{"formula": "tetragonal NSiTi", "sg": "I4_1md", "xc": "GGA-PBEsol", "enthalpy of formation [eV/atom]": -0.6}
{"formula": "rhombohedral AgGaSn", "sg": "R3m", "xc": "GGA-PBEsol", "remark": "without LO-TO splitting", "ω_max(Γ) [cm^-1]": 163}
{"formula": "tetragonal LiPS4Zn", "sg": "I-4", "xc": "PET-MAD-S 1.6+D3(BJ) (machine-learned potential)", "directionally averaged lattice thermal conductivity κL at 300 K [W/mK]": 5.017, "in-plane (⊥ c) lattice thermal conductivity at 300 K [W/mK]": 4.535, "lattice thermal conductivity parallel to c (300 K) [W/mK]": 5.979, "directionally averaged lattice thermal conductivity at 300 K without isotope scattering [W/mK]": 5.076}
{"formula": "tetragonal Ag2BrCl", "sg": "P4/mmm", "xc": "optB88-vdW", "volume [Å³ per atom]": 24}
{"formula": "wurtzite AlN", "sg": "P6_3mc", "case": "uniaxial strain ∥ [11-20]: +2%", "lab value": "unstrained AlN (P63mc): volume = 10.43 Å³/atom (diffraction)", "xc": "PET-OMAD-S (machine-learned potential)", "volume [Å³ per atom]": 11}
{"formula": "cubic Al4NiOs3", "sg": "Im-3m", "xc": "PET-OMAD-S (machine-learned potential)", "isotropic aggregate VS [km/s]": 3.067, "Debye temperature (elastic) [K]": 432.1}
{"formula": "Nb2MoRu", "sg": "P4/mmm", "xc": "PBEsol+SOC", "near-Fermi-level density of states (DOS, window half-width ≈ 0.2 eV) [states/eV per atom]": 0.467, "average Fermi velocity [10⁵ m/s]": 3.969}
{"formula": "rock-salt CNb", "lab value": "formation enthalpy = -33 kcal/mol (NaCl type, 298 K)", "xc": "GGA-PBE", "enthalpy of formation [eV/atom]": -0.6}
{"formula": "Ga2AlP2Sb", "sg": "Cm", "xc": "GGA-PBEsol", "volume [Å³ per atom]": 23}
{"formula": "LaCo2B2", "sg": "I4/mmm", "case": "+3% uniaxial strain along [001]", "xc": "GGA-PBEsol", "out-of-plane (c-axis) ρλ product [10⁻¹⁶ Ω m²]": 11.31, "E(ε) − E(0) [meV atom⁻¹]": 5.624, "stress along the uniaxial loading direction (positive for tension) [GPa]": 4.621}
{"formula": "tetragonal MgO3Zn2", "sg": "I-4m2", "case": "uniaxial strain ∥ [001]: +1.5%", "xc": "PET-MAD-S 1.6 (machine-learned potential)", "volume [Å³ per atom]": 12}
{"formula": "LiBaF3", "sg": "Pm-3m", "case": "at 6 GPa", "lab value": "LiBaF3 (Pm-3m) at ambient pressure: density = 5.237 g/cm³ (single crystal, 293 K, X-ray density); LiBaF3 (inverse cubic perovskite, Pm-3m) at ambient pressure: a = 3.996 Å (X-ray powder diffraction)", "xc": "GGA-PBEsol", "cell parameter a [Å]": 3.870, "crystal density [g/cc]": 5.764, "average nearest-neighbor distance ⟨dNN⟩ [Å]": 2.096, "shortest F nearest-neighbour distance [Å]": 1.935, "maximum distance from F to its first-shell neighbors [Å]": 1.935, "volumetric strain [%]": -6.268}